First-principles data

## Sc6MnCu5 (space group Immm, #71)
r²SCAN results
average volume per atom: 17.4 Å³ per atom

## Ba4AsH5 (space group C2/m, #12)
r²SCAN+rVV10 results
average volume per atom: 24.7 Å³ per atom

## Sr4Zn3Ga (space group Pmm2, #25)
r²SCAN results
average volume per atom: 31.2 Å³ per atom

## Y2NiRhO6 (space group P2_1/c, #14)
r²SCAN+U results
average volume per atom: 11.2 Å³ per atom

## HfPtCu (space group I4mm)
r²SCAN results
average volume per atom: 16.1 Å³ per atom

## Y6Mg23Pt (space group Fm-3m, #225)
r²SCAN results
average volume per atom: 24.5 Å³ per atom

## W2MoCr (space group P4/mmm, #123)
r²SCAN results
average volume per atom: 14.8 Å³ per atom

## C18H20CoN4O6 (space group P-1, #2)
r²SCAN+rVV10 results
average volume per atom: 8.9 Å³ per atom

## SrEuPBr (space group R3m, #160)
r²SCAN+rVV10 results
average volume per atom: 29.9 Å³ per atom

## Cs2U3HfO12 (space group R-3m)
r²SCAN results
average volume per atom: 18.7 Å³ per atom

## Cr5B3 (space group I4/mcm, #140)
r²SCAN results
average volume per atom: 9.0 Å³ per atom
experiment: volume 9.91 Å³/atom (diffraction)

## vanadium dioxide (space group P-1, #2)
r²SCAN+U results
average volume per atom: 11.8 Å³ per atom
experiment: VO2 (P21/c): volume 9.84 Å³/atom (diffraction)

## W2Rh9Cu (space group P4/mmm, #123)
r²SCAN results
average volume per atom: 13.8 Å³ per atom

## C12H16O2 (space group P21/c)
r²SCAN+rVV10 results
average volume per atom: 7.7 Å³ per atom

## Sc4Pt5 (space group P63/mcm)
r²SCAN results
average volume per atom: 17.5 Å³ per atom

## La3Cu2Zn (space group Cmmm)
r²SCAN results
average volume per atom: 24.9 Å³ per atom

## Sc6InGa5 (space group Immm, #71)
r²SCAN results
average volume per atom: 19.2 Å³ per atom

## La2Pt3In4 (space group Pnma, #62)
r²SCAN results
average volume per atom: 23.0 Å³ per atom

## KCaAlTe3 (space group Cmcm, #63)
r²SCAN+rVV10 results
average volume per atom: 34.1 Å³ per atom

## CaCuAu4Al2 (space group R-3m)
r²SCAN results
average volume per atom: 18.4 Å³ per atom

## Rb4MnBr7 (space group C2/m, #12)
r²SCAN+U+rVV10 results
average volume per atom: 36.0 Å³ per atom

## Pb2CdPuO6 (space group C2/m, #12)
r²SCAN results
average volume per atom: 15.5 Å³ per atom

## Li4AgCl6 (space group Cc, #9)
r²SCAN results
average volume per atom: 21.4 Å³ per atom

## SrCe2PN5 (space group I4/mcm)
r²SCAN results
average volume per atom: 13.4 Å³ per atom

## cadmium sulfide (space group Pm-3n, #223)
r²SCAN+rVV10 results
average volume per atom: 31.1 Å³ per atom
experiment: CdS (F-43m): volume 24.81 Å³/atom (diffraction)

## SnBF4 (space group P2_1/c, #14)
r²SCAN results
average volume per atom: 13.3 Å³ per atom

## C10H10Br2N2O3 (space group P-1, #2)
r²SCAN+rVV10 results
average volume per atom: 10.7 Å³ per atom

## AlCrO2Cl2 (space group Pmm2)
r²SCAN+U+rVV10 results
average volume per atom: 15.3 Å³ per atom

## Dy2GeI2 (space group P-3m1, #164)
r²SCAN+rVV10 results
average volume per atom: 32.2 Å³ per atom

## Rb2SrPu2O7 (space group I4/mmm, #139)
r²SCAN results
average volume per atom: 17.4 Å³ per atom

## La3CoBi (space group Pm-3m, #221)
r²SCAN+rVV10 results
average volume per atom: 29.4 Å³ per atom

## Ca3SbP (space group Pnma)
r²SCAN+rVV10 results
average volume per atom: 30.4 Å³ per atom